β-TeO2 in Pbca, -4.5% biaxial strain in the (001) plane / rev-vdW-DF2 / cell volume per atom 14.6 Å^3/atom; vs experimental value: unstrained TeO2 (Pbca): volume = 15.36 Å³/atom (diffraction)
orthorhombic As1 Ge1 Zr3 in Cmcm / HSE / cell volume per atom 21.0 Å^3/atom
tetragonal Ru3 Ta8 Zn1 in P4/mmm / HSE / cell volume per atom 16.5 Å^3/atom
Ba2CdO3 in I4/mmm / r²SCAN / cell volume per atom 18.9 Å^3/atom